First-principles data

Hf4Sb3Te5 (space group Pmm2) by r2SCAN -> volumetric mass density 9.21 g cm⁻³, energy above the lowest-energy combination of other phases 44 meV atom⁻¹, cohesive energy of the solid 4.46 eV atom⁻¹, N(E$_F$) 0.16 per eV per atom
BeNbB (space group P6$_3$/mmc, No. 194) by r2SCAN -> modulus of rigidity 220 GPa, Young modulus 504 GPa
TlRuI3 (space group Pnma), (101) surface by r²SCAN+rVV10 -> E$_{surf}$ 0.3 J m⁻²
Ti3SnPo4O16 (space group C2) by r²SCANh -> magnetic moment 0.0 μB per atom
BS (space group C2/m), carriers: electrons, per-atom: 0.05 by r2SCAN -> r2SCAN-calculated critical temperature for superconductivity at an electron doping level of 0.05 per atom 16.2 K, r2SCAN superconducting transition temperature from anisotropic theory with 0.05 added electrons per atom 16.1 K, electron-phonon coupling strength calculated with r2SCAN for 0.05 added electrons per atom 0.70, logarithmic moment ω$_{log}$ of the r2SCAN Eliashberg spectral function at a doping level of 0.05 e⁻/atom 42.0 meV
RhLaC$_2$ (space group P4$_1$, No. 76) by r²SCAN+rVV10 -> B$_0$ 155 GPa
Sr₄Dy₄AgCu₂AuTe₆Se₆ (space group Pm, monoclinic) by r²SCAN+rVV10 -> volume 27 A^3/atom
BeF$_2$ (space group Cmc2$_1$, No. 36), temperature: 300 by Boltzmann equation in r²SCAN+rVV10 -> average lattice thermal conductivity at 300 K from the Boltzmann transport equation with r2SCAN 13.20 W/(m K), lattice thermal conductivity along the least conductive direction at 300 K (BTE, r2SCAN) 1.68 W/(m K), κ$_{lat}$ anisotropy (most conductive over least conductive direction) at T = 300 K in r2SCAN with a dispersion correction 16.3, mean fractional phonon linewidth ⟨Γ/ω⟩ at T = 300 K from vdW-corrected r²SCAN 1.6 %, coherence fraction κ$_C$/(κ$_P$ + κ$_C$) at 300 K from r2SCAN BTE calculations 1.00 %
Ga$_5$La$_3$O$_{12}$ (space group Ia$\bar{3}$d, No. 230) by PBE0 -> E$_g$ (PBE0) 5.49 eV
CaSiB$_2$O$_6$ (space group R$\bar{3}$, No. 148) by r²SCAN, of the electrons alone, at long wavelengths -> optical birefringence 0.088, refr. index 1.723
AlIr$_2$Sb$_3$Te$_2$ (space group Pc, No. 7) by r2SCAN -> B$_0$ 100 GPa
Si$_{17}$C$_{18}$ (space group R3, No. 146) by r2SCAN -> B$_0$ 230 GPa
Ga$_4$WTa$_4$Hf (space group P4/m, No. 83), spin-orbit: if heavy by the bands' velocities (r²SCAN, with PBEsol's spin-orbit correction) -> ħω_p (r²SCAN) 3.40 eV
(100) TiSeS surface (space group F$\bar{4}$3m, No. 216) by r²SCAN+rVV10 -> E$_{surf}$ 0.6 J m⁻²
α-GeSe (space group Pnma, No. 62) by QSGW with the vertex -> fundamental gap from vertex-corrected quasiparticle self-consistent GW 1.64 eV, minimum direct band gap from QSGW with vertex corrections 1.64 eV; vs measured: band gap = 1.16 eV (orthorhombic), smallest direct gap = 1.21 eV (orthorhombic layered, 300 K, photoreflectance)
SnCaNaBrCl$_4$ (space group Cm, No. 8) by r²SCAN+rVV10 -> volume 30 A^3/atom